First-principles data

Crystal, Symmetry, Case, Method, Electron affinity (EA) [eV], experiment
Al₂As₃Ga, Imm2, "(010) face, 12.2 Å thick layer", DFT-PBE, 4.08, -
rhombohedral GaLaO₃, -, "(112̄0) face, 8.4 Å thick layer", DFT-PBE, 3.50, -
AsIn₅NP₃, Imm2, "(010) face, 8.2 Å thick layer", DFT-HSE06, 4.33, -
wurtzite MgTe, P63mc, "(10-10) surface, 16.0 Å film", PW91, 3.48, -
S₂W, P6₃/mmc, "free-standing 2D crystal, 5-layer", RPBE, 3.79, "S2W (R3m): electron affinity = 3.62 eV (film, 1 layer, inverse photoemission with UPS)"
corundum-type In₂O₃, -, "(0001) face, 9.8 Å thick layer", DFT-PBE, 5.02, In2O3 (Ia-3): electron affinity = 4.5 eV
ordered Cd₀.₅Zn₀.₅Te, P3m1, "(112̄0) face, 6.6 Å thick layer", DFT-r2SCAN, 3.40, -
AlCl3, C2/m, "sheet, 3 layers", PBE+D4, 2.70, -
α-H₂Mg, -, "(100) face, 20.1 Å thick layer", DFT-PBEsol, 2.94, -
ordered Cd₀.₆Zn₀.₄Se₀.₈Te₀.₂, Cm, "(010) face, 8.6 Å thick layer", DFT-PBE, 4.16, -
InGaNAs, P3m1, "(11-20) surface, 5.4 Å film", RPBE, 4.38, -
ordered Sc₀.₅In₀.₅N, C2/m, "(010) face, 6.5 Å thick layer", DFT-PBE, 4.04, -